Calculated properties

With evGW0, we obtain for scheelite-type YAsO4 in I41/a a calculated band gap of 7.4 eV.
With hybrid DFT (HSE06), we obtain for Rb4HgP2 in R-3m a calculated band gap of 1.4 eV.
As measured, Na2BaSnS4 (I-42d) has a band gap of 3.27 eV (powder). With DFT (r2SCAN), we obtain for Na2BaSnS4 in I-42d a calculated band gap of 2.3 eV.
Calculations on Ca2AuBi in Fm-3m with DFT (PBE) yield a calculated band gap of 0.0 eV.
With hybrid DFT (HSE06), we obtain for CsHg2F3 in P-6m2 a calculated band gap of 1.8 eV.
With hybrid DFT (HSE06), we obtain for YHSe in P6_3/mmc a calculated band gap of 2.7 eV.
Calculations on NaMn2SbSe in I4mm with hybrid DFT (HSE06) yield a calculated band gap of 1.3 eV.
Calculations on Ca6Ge2Se3S5 in R3m with an optimally tuned hybrid with spin-orbit coupling yield a calculated band gap of 1.9 eV.
Calculations on CaYTe2 in R-3m with r2SCAN+rVV10 yield a calculated band gap of 0.0 eV.
Calculations on Ca4TiGe3N8 in P-4 with DFT (r2SCAN) yield a calculated band gap of 3.6 eV.
Measurements on SnO2 (Pbcn) find a band gap of 3.74 eV (film, optical transmission). With hybrid DFT (HSE06), we obtain for α-PbO2-type stannic oxide in Pbcn a calculated band gap of 3.1 eV.
Experimentally, SrCu2O2 (I41/amd) has an optical gap of 3.3 eV (tetragonal, direct, approximate). Calculations on SrCu2O2 in I4_1/amd with DD-r2SCANH with spin-orbit coupling yield a calculated band gap of 3.5 eV.
Calculations on Na2Mg11Ga6 in R-3m with DFT (r2SCAN) yield a calculated band gap of 0.0 eV.
Calculations on Ra2SrI6 in P-3m1 with r2SCAN+rVV10 yield a calculated band gap of 3.8 eV.
Experimentally, Ni2P (P-62m) has a band gap of 0 eV (metallic, no gap). With DFT (PBEsol), we obtain for Ni2P (dinickel phosphide) in Fm-3m a calculated band gap of 0.0 eV.
With DFT (r2SCAN), we obtain for KVO2(OH)2 in Fdd2 a calculated band gap of 4.1 eV.
With DFT (r2SCAN), we obtain for ordered Hf0.25Zr0.75 in Pm-3m a calculated band gap of 0.0 eV.
With r2SCAN+rVV10, we obtain for RbHTe in P4/nmm a calculated band gap of 1.7 eV.
Calculations on NaBa4Al3N6 in Im-3m with DFT (r2SCAN) yield a calculated band gap of 0.7 eV.
As measured, Li2BaGeSe4 (I-42m) has a band gap of 2.4 eV (tetragonal). Calculations on Li2BaGeSe4 in I-42m with DFT (r2SCAN) yield a calculated band gap of 1.8 eV.
Calculations on InSeI (indium selenoiodide) in R3m with an optimally tuned hybrid with spin-orbit coupling yield a calculated band gap of 1.6 eV.
Calculations on NaCdAs in Pca2_1 with hybrid DFT (HSE06) yield a calculated band gap of 0.9 eV.
In the lab, AgAlS2 (I-42d) shows a band gap of 3.19 eV (the energy of the direct band-edge exciton, at 300 K, by thermoreflectance spectroscopy, on a single crystal). With hybrid DFT (HSE06), we obtain for chalcopyrite silver aluminum disulfide a calculated band gap of 3.2 eV.
Calculations on LuBeAlC2 in P3m1 with hybrid DFT (HSE06) yield a calculated band gap of 1.1 eV.